Computed values

Task: estimate the r2SCAN result for Sc₃BiSbTe (space group P2/c, No. 13) (superlattice with a 2 + 2 repeat).
Answer: average volume per atom 26.1 A^3/atom

Task: estimate the PBEsol result for Ru₆Co₄CuNi (space group P3m1, No. 156) (superlattice with a 2 + 2 repeat).
Answer: average volume per atom 12.2 A^3/atom

Q: What does rev-vdW-DF2 give for TlAgSe (space group P4/nmm)?
A: The average volume per atom is 25.3 A^3/atom.
Experimentally, TlAgSe (Pnma) has a volume of 25.11 Å³/atom (diffraction).

Q: What does r2SCAN-L give for RhAuIn4 (space group P4/mmm)?
A: The average volume per atom is 22.8 A^3/atom.

Task: estimate the PET-OMat-S (machine-learned potential) result for Li₃AgH₄S₄ (space group P2, No. 3).
Answer: average volume per atom 16.6 A^3/atom

Task: estimate the PBEsol result for K2Ga2O2TeS (space group Pmm2) (2 + 2 superlattice).
Answer: average volume per atom 22.7 A^3/atom

Q: What does EAM (force field) give for PtPdFe3 (space group I4mm)?
A: The average volume per atom is 12.4 A^3/atom.

Q: What does SevenNet-l3i5 (machine-learned potential) give for HfTiSe₃ (space group P2₁/m, No. 11)?
A: The average volume per atom is 21.7 A^3/atom.

Q: What does PET-MAD-S 1.6 (machine-learned potential) give for IrIn₄ (space group Fmmm, No. 69)?
A: The average volume per atom is 24.2 A^3/atom.

Task: estimate the SOGGA result for La₂AuZnSiGe (space group P6̄m2, No. 187) (superlattice with a 1 + 1 repeat).
Answer: average volume per atom 22.3 A^3/atom

Task: estimate the PET-OMAD-S (machine-learned potential) result for LaAuIn₃ (space group I4mm, No. 107).
Answer: average volume per atom 25.0 A^3/atom

Task: estimate the PET-OMat-S (machine-learned potential) result for TiNbPt2Si2 (space group Pmc21) (1 + 1 superlattice).
Answer: average volume per atom 15.2 A^3/atom

Q: What does PBEsol give for Sc₂Ru₃Co (space group R3̄m, No. 166)?
A: The average volume per atom is 15.1 A^3/atom.

Q: What does PBEsol give for CsCl-type HfRh?
A: The average volume per atom is 17.0 A^3/atom.
Experiment gives HfRh (Pm-3m) a volume of 16.80 Å³/atom (diffraction).

Q: What does PET-OMat-S (machine-learned potential) give for GdYIn₂Al₄ (space group P4/mmm, No. 123) (superlattice with a 2 + 2 repeat)?
A: The average volume per atom is 21.5 A^3/atom.

Task: estimate the r2SCAN result for orthorhombic lanthanum orthotantalate.
Answer: average volume per atom 13.7 A^3/atom
In the lab, it shows a volume of 13.70 Å³/atom (diffraction).

Task: estimate the r2SCAN result for Sc₃SiS₂ (space group Immm, No. 71).
Answer: average volume per atom 18.7 A^3/atom

Task: estimate the PBEsol result for ordered Sc₀.₅In₀.₅N (space group P4̄m2, No. 115) (superlattice with a 1 + 1 repeat).
Answer: average volume per atom 14.8 A^3/atom

Task: estimate the r2SCAN result for Pb3SnO (space group Pm-3m).
Answer: average volume per atom 25.7 A^3/atom

Q: What does CHGNet 0.3.0 (machine-learned potential) give for wurtzite magnesium monosulfide (space group P6₃mc, No. 186)?
A: The average volume per atom is 23.1 A^3/atom.
Experiment gives MgS (Fm-3m) a volume of 17.61 Å³/atom (diffraction).

Task: estimate the PBEsol result for AuAl (space group P2₁/m, No. 11).
Answer: average volume per atom 16.9 A^3/atom

Task: estimate the HSE06 result for Ba₂Co₃Rh₃Pb₄ (space group P6/mmm, No. 191) (superlattice with a 2 + 2 repeat) (remark: doubtful).
Answer: average volume per atom 23.0 A^3/atom

Q: What does PET-OMat-S (machine-learned potential) give for HfZrNi2Cu2Al2 (space group P-3m1) (2 + 2 superlattice)?
A: The average volume per atom is 14.9 A^3/atom.

Task: estimate the PBEsol result for PtRhCo₈ (space group P4/m, No. 83) (superlattice with a 1 + 1 repeat).
Answer: average volume per atom 11.3 A^3/atom

Task: estimate the PBEsol result for Pt₁₀CdIn (space group Cmmm, No. 65) (superlattice with a 2 + 2 repeat).
Answer: average volume per atom 15.6 A^3/atom

Q: What does MACE-MPA-0 (machine-learned potential) give for Zn₃Ir₃Co₂ (space group Pmmm, No. 47) (superlattice with a 1 + 1 repeat)?
A: The average volume per atom is 13.4 A^3/atom.

Task: estimate the PBEsol result for BaCdBiH (space group P4/nmm).
Answer: average volume per atom 25.0 A^3/atom

Q: What does MACE-MPA-0+D3(BJ) (machine-learned potential) give for ordered Sn₀.₅Ge₀.₅Se₂ (space group P222₁, No. 17) (superlattice with a 2 + 2 repeat)?
A: The average volume per atom is 28.0 A^3/atom.

Q: What does r2SCAN give for ScCo₂AlGa (space group Cmmm, No. 65) (superlattice with a 1 + 1 repeat)?
A: The average volume per atom is 14.9 A^3/atom.

Q: What does HSE06 give for YGaCO (space group P6₃mc, No. 186)?
A: The average volume per atom is 13.6 A^3/atom.

Q: What does r2SCAN give for rutile-type zirconium(IV) oxide?
A: The average volume per atom is 12.9 A^3/atom.
In experiments on ZrO2 (P21/c), the volume is 11.72 Å³/atom (diffraction).

Q: What does PBEsol give for BaSrMg2O8 (space group C2) (1 + 1 superlattice)?
A: The average volume per atom is 12.7 A^3/atom.